DFT results

strained cells' levels (r2SCAN, without spin-orbit coupling) gives In₄CuAg₃Te₈ [P4̄, No. 81] a deformation potential constant E_1 for electrons of 5.4 eV.
HSE06 predicts that Cd2Sn2Sb3P [C2] has a theoretical direct gap E_g^dir of 0.34 eV.
Boltzmann equation in the hybrid HSE06 gives ordered Cd₀.₈Zn₀.₂Te [I4̄, No. 82] (temperature: 300) an average lattice thermal conductivity at 300 K (HSE06) of 5.1 W/mK, a min. principal κ_L (300 K, BTE, HSE06) of 4.84 W/mK, a highest-to-lowest directional ratio of lattice thermal conductivity κ_l at 300 K obtained by solving the BTE with HSE06 of 1.08, an average phonon linewidth-to-frequency ratio at 300 K from the Boltzmann transport equation with HSE06 of 1.75 % and a coherence (tunnelling) conductivity normalised to total κ_L at 300 K (HSE06 + BTE) of 2.26 %.
HSE06 gives CdMgGe₂P₄ [I4̄, No. 82] a theoretical direct gap E_g^dir of 2.19 eV, a density of 3.79 g/cm³ and an E_hull (compound itself excluded from the hull) of -1 meV/atom.
an optimally tuned hybrid (PBE-based) predicts that MgCdSi2As4 [I-4] has a short-range HFX fraction α_SR (tuned) of 27.1 % and a quadratic spread of the Wannier function used to tune the functional of 3.28 Å².
r2SCAN predicts that CuPdSbS3 [P212121] has a density of 5.35 g/cm³, an E_hull (compound itself excluded from the hull) of -26 meV/atom and a cohesive energy of 3.64 eV atom⁻¹.
r2SCAN gives the (331) surface plane of Ni₇Co [Fm3̄m, No. 225] a surface energy of 2.47 J/m^2.
r2SCAN predicts that IrZr [Cmcm, No. 63] (spin polarization neglected) has a cell volume per atom of 18.2 Å³/atom. Experimentally, IrZr (Pm-3m) has a volume of 18.26 Å³/atom (diffraction).